[AM05] Al2 Be3 O18 Si6 (P6/mcc): lattice constant a = 9.258 Å, lattice constant c = 9.254 Å; vs experiment: a = 9.215, c = 9.192 Å (beryl, 298 K, X-ray diffraction)
[revTPSS] face-centered cubic Pb: elastic constant C33 = 56.7 GPa, elastic constant C44 = 22.2 GPa, elastic constant C66 = 22.2 GPa; vs experiment: C44 14.9 GPa (single crystal)
[revPBE+D3] B6 Ce1 (Pm3̄m) (remark: in its own antiferromagnetic order): net moment = 0.00 μB/atom
[BEEF-vdW] Ir3Ge7-type Mo₃Sb₇: net moment = 0.00 μB/atom
[revPBE] Cr1 O3 Sm1 (Pnma): energy of formation = -2.60 eV/atom
[PET-OMATPES (a learned potential that was trained on r2SCAN), at its own relaxed structure and not DFT's] rock-salt SrS: volume = 27.6 Å³/atom; vs experiment: volume 27.14 Å³/atom (diffraction)
[optB86b-vdW] Ba3 P4 S16 Tb2 (Pbcn): lattice constant a = 19.041 Å, lattice constant b = 10.231 Å, lattice constant c = 12.601 Å; vs experiment: a = 19.113, b = 10.261, c = 12.616 Å (293 K, diffraction, on the paper's own axes)
[LDA] monoclinic TaNi₃: spin moment of Ni = 0.00 μB
[r²SCAN] Na2 O2 (P6̄2m): calculated least direct gap = 2.92 eV
[vdW-DF2] Br2 Mn1 (P3̄m1): energy of formation = -0.88 eV/atom; vs experiment: formation enthalpy -384.9 kJ/mol (hexagonal, 298 K)
[GGA-PBEsol] hcp Tb (P63/mmc): lattice constant a = 3.551 Å, lattice constant c = 5.580 Å; vs experiment: a = 3.606, c = 5.697 Å (α, 298 K)
[r2SCANh] Au2 Er1 (I4/mmm): lattice constant a = 3.678 Å, lattice constant c = 8.925 Å; vs experiment: a = 3.665, c = 8.932 Å (CaC2 type)
[HSE06, corrected for spin-orbit coupling] Bi1 O9 Sm1 W2 (Pnma) (remark: 4f levels left out): calculated least direct gap = 4.28 eV
[B3LYP] rock-salt BaSe (Fm3̄m): calculated band gap = 3.36 eV; vs experiment: band gap 3.58 eV
[RPBE] Cd1 Cs1 Se3 Tb1 (Cmcm): lattice constant a = 4.384 Å, lattice constant b = 16.932 Å, lattice constant c = 11.425 Å; vs experiment: a = 4.261, b = 15.832, c = 11.11 Å (153 K, diffraction, on the paper's own axes)
[PBE+U] filled skutterudite LaFe₄Sb₁₂ (remark: in its own antiferromagnetic order): net moment = 0.00 μB/atom
[r2SCAN+D3] rhombohedral NdAlO₃ (remark: 4f levels left out): calculated band gap = 4.75 eV
[revPBE+D3] MnNi (P4/mmm) (remark: in its own antiferromagnetic order): net moment = 0.00 μB/atom
[BEEF-vdW] In1 P1: isotropic shear modulus = 30.5 GPa, isotropic Young's modulus = 77.7 GPa, isotropic Poisson's ratio = 0.275, elastic constant C11 = 84.3 GPa, elastic constant C12 = 44.1 GPa, elastic constant C13 = 44.1 GPa; vs experiment: shear modulus 34 GPa, Young's modulus 89 GPa, Poisson's ratio 0.369 (zincblende, single crystal, 300 K, stress and transverse strain within {111} plane, from measured elastic constants, ultrasonic wave velocities), C11 101.1 GPa (298 K), C12 57.6 GPa (single crystal, 298 K)
[optB86b-vdW] half-Heusler MnPtSn (F4̄3m): energy of formation = -0.28 eV/atom
[revPBE+D3] C15 YFe₂: net moment = 0.99 μB/atom; vs experiment: saturation moment per atom 0.97 μB
[BLYP] Magnéli phase Ti₄O₇: energy of formation = -3.11 eV/atom; vs experiment: formation enthalpy -3404.5 kJ/mol (single crystal, 298.15 K, 3rd law equilibria)
[B3LYP] Ba3Cr2O8 (R-3m): volume = 16.3 Å³/atom; vs experiment: volume 15.68 Å³/atom (296 K, diffraction)
[revPBE] B10 Ba2 O17 (P1̄) (remark: it relaxed far from the starting structure): calculated least direct gap = 5.77 eV